Calculated properties

compound; space group; case; lab value; theory; remark; result
BiTeCl (bismuth tellurochloride); P6₃mc; biaxially strained by +3% in the (0001) plane; unstrained BiTeCl (polar hexagonal layered, P63mc): band gap = 0.7 eV (optical spectroscopy); PBE+D3(BJ); -; calculated energy band gap 0.98 eV
Hf₃ZrSe₈; C2/m; biaxially strained by -2% in the (100) plane; -; PBE+D3(BJ); -; "E_strained − E_unstrained 8.540 meV/atom; mean in-plane stress σ_∥ (positive = tensile) -2.715 GPa"
Mo2S3Se; -; sheet, +0.5% biaxial strain in its plane; -; DFT (PBE); -; conduction-band effective mass 0.48 m_0
In₃PAs₂; Pmm2; biaxially strained by +2% in the (001) plane; -; GFN1-xTB (tight binding); -; "E_strained − E_unstrained 3.503 meV/atom; mean in-plane stress σ_∥ (positive = tensile) 1.027 GPa"
HfCrC2; P4/mmm; -; -; PET-OMat-S (machine-learned potential); not the ground state; "G_Hill 139.2 GPa; VRH Young's modulus 347.8 GPa; stiffness matrix element C11 400.0 GPa; stiffness matrix element C12 174.8 GPa; stiffness matrix element C13 110.9 GPa; stiffness matrix element C33 491.8 GPa"
BaGeO₃ (barium germanate); P2₁2₁2₁; -; -; rigid-ion Morse (force field); -; structural energy difference relative to the Pm3̄m form 118.4 meV/atom
VOBr (vanadium(III) oxybromide); -; isolated sheet, biaxial strain ε_∥ = +1%; -; r2SCAN meta-GGA; -; "largest local spin magnetic moment μ_spin 1.543 μB; E_strained − E_unstrained 2.028 meV/atom; average in-plane stress (tensile positive) 1.528 N/m"
SiSn; P6₃mc; -; -; r2SCAN+D3(BJ)-ATM; -; atomic volume 26.9 Å^3/atom
NbW₃S₇Se; P3m1; -; -; GFN1-xTB (tight binding); without LO-TO splitting; highest phonon wavenumber at q = 0 (without LO–TO splitting) 443 cm⁻¹
Al₄TeSe₂S; -; isolated sheet; -; PBE+D3(BJ); without LO-TO splitting; highest phonon wavenumber at q = 0 (without LO–TO splitting) 464 cm⁻¹
InAlNAs; R3m; -; -; MACE-MPA-0 (machine-learned potential); -; atomic volume 19.2 Å^3/atom
layered perovskite distrontium ruthenate; I4/mmm; biaxially strained by -1.5% in the (001) plane; -; MACE-MPA-0 (machine-learned potential); -; "E_strained − E_unstrained 4.046 meV/atom; mean in-plane stress σ_∥ (positive = tensile) -3.272 GPa"
rocksalt scandium nitride; Fm3̄m; -1.2% axial strain in the [110] direction; ScN (Fm-3m): highest zone-centre phonon = 340.7 cm⁻¹ (film, spectroscopic ellipsometry); PET-MAD-S 1.6 (machine-learned potential); without LO-TO splitting; highest phonon wavenumber at q = 0 (without LO–TO splitting) 381 cm⁻¹
Pt₃TeO₆; R3; -; -; PET-OMat-S (machine-learned potential); without LO-TO splitting; highest phonon wavenumber at q = 0 (without LO–TO splitting) 542 cm⁻¹
orthorhombic tridymite (SiO2); C2221; +1.6% uniaxial strain along [100]; "SiO2 (C2221): a = 5.034, b = 8.755, c = 8.212 Å (diffraction, on the paper's own axes); unstrained SiO2 (α-tridymite, C2221): density = 2.26 g/cm³ (natural mineral)"; DFT (PBE); -; "length of lattice vector a 5.123 Å; b-axis length 8.904 Å; density 2.075 g/cm^3; average nearest-neighbor distance 1.620 Å; distance from oxygen to the closest atom in its first coordination shell 1.615 Å; largest O–ligand distance in the first coordination shell 1.626 Å"
NbSSe; -; isolated sheet, constrained to the MoSSe lattice; -; MACE-MPA-0 (machine-learned potential); -; lowest zone-center optical phonon frequency (negative if imaginary) 157.3 cm⁻¹
CoNi₃Si₈; Pmmm; ε_biax = +2% in the (001) plane, all other strains zero; -; vdW-DF2; -; average DOS within approximately ±0.4 eV of the Fermi level 0.239 states/eV per atom
CsRbZrI₆; F4̄3m; -; -; DFT (PBEsol); -; bulk modulus 11 GPa
Mg₃P₂ (magnesium phosphide); Ia3̄; -; formation enthalpy = -464 kJ/mol (298 K); r2SCAN meta-GGA; -; formation energy -0.82 eV per atom
Al₃Mo₂; Fmmm; -; -; TPSS; -; atomic volume 15.7 Å^3/atom
SbI3; -; sheet, +0.8% biaxial strain in its plane; -; DFT (PBEsol); -; ionization energy 6.14 eV
VWN₂; Pmm2; -; -; r2SCAN meta-GGA; -; "length of lattice vector a 2.760 Å; b-axis length 2.817 Å; c lattice constant 4.854 Å; density 11.56 g/cm^3; average nearest-neighbor distance 2.119 Å; distance from vanadium to the closest atom in its first coordination shell 2.115 Å"
BiMn2VO7; Cm; -2% biaxial strain in the (001) plane; -; DFT (PBE); doubtful; conduction-band effective mass 1.32 m_0
HfMoN; P3m1; -; -; WC; -; "average DOS within approximately ±0.2 eV of the Fermi level 0.303 states/eV per atom; average v_F 5.831 10⁵ m/s"
MoCrTe₆; Fm3̄m; -; -; PET-OMat-S (machine-learned potential); -; lowest zone-center optical phonon frequency (negative if imaginary) -147.7 cm⁻¹
CsCl-type LaZn; Pm-3m; -1% biaxial strain in the (111) plane; unstrained LaZn (Pm-3m): volume = 26.37 Å³/atom (diffraction); DFT (PBE); -; atomic volume 26.2 Å^3/atom
HfNbO₄; P2₁2₁2; constrained to the HfTiO₄ lattice; -; DFT (PBEsol); -; average DOS within approximately ±0.4 eV of the Fermi level 0.516 states/eV per atom
PbWO₅; Pmn2₁; under an applied pressure of 6 GPa; -; DFT-LDA; -; calculated energy band gap 0.84 eV
Ga2Al2PAs3; P-4m2; +0.5% biaxial strain in the (001) plane; -; optB88-vdW; -; harmonic mean of the directional hole effective masses 0.184 m_0
BiTe (bismuth monotelluride); R3̄m; biaxially strained by +0.5% in the (0001) plane; unstrained BiTe (P-3m1): volume = 33.89 Å³/atom (diffraction); DFT (PBE); -; atomic volume 33.8 Å^3/atom
VNbO4; I-4m2; -; -; PET-OMat-S (machine-learned potential); -; structural energy difference relative to the Cm form -34.60 meV/atom
ZrHfO4; I-4m2; -; -; DFT (PBEsol); doubtful; double refraction (n_e − n_o) -0.036